rVV10 run on C8H6N2O2Te4 (space group P-1, triclinic), at 2 GPa finished: density of states within about 0.4 eV of the Fermi level = 0.082 states/eV per atom
DFT-PBEsol run on Cd5 Se4 Sn1 Te2 (space group Pmm2, orthorhombic) finished: density of states within about 0.4 eV of the Fermi level = 0.299 states/eV per atom
DFT-PBEsol run on Ca2 Cu1 (space group Pnma, orthorhombic) finished: density of states within about 0.4 eV of the Fermi level = 0.706 states/eV per atom
DFT (r2SCAN) run on Al2 N2 Ti3 V1 (space group P3m1, trigonal) finished: density of states within about 0.4 eV of the Fermi level = 0.485 states/eV per atom
DFT (r2SCAN) run on Fe1 In2 O6 Sn1 (space group R-3, rhombohedral), spins alternating (10-10) planes (remark: doubtful: the cells may be in different spin or electronic states, so their differences needn't come from the stated change) finished: density of states within about 0.4 eV of the Fermi level = 0.159 states/eV per atom, energy relative to the ferromagnetic start = -172.2 meV per Fe atom
DFT-PBEsol run on Sn3Pb2Si (space group P3m1), on the lattice of Sn3Ge2Si finished: density of states within about 0.4 eV of the Fermi level = 0.195 states/eV per atom
BEEF-vdW run on tetragonal ZnV2O4 finished: density of states within about 0.4 eV of the Fermi level = 0.592 states/eV per atom, largest spin moment on one atom = 1.621 μB [experiment: ordered moment = 0.65 μB (for V, 1.8 K, neutron powder diffraction)]
optB86b-vdW run on Al4 C1 N3 Ti8 (space group P-3m1, trigonal), -3% uniaxial strain along [1-100], other dimensions held finished: density of states within about 0.4 eV of the Fermi level = 0.438 states/eV per atom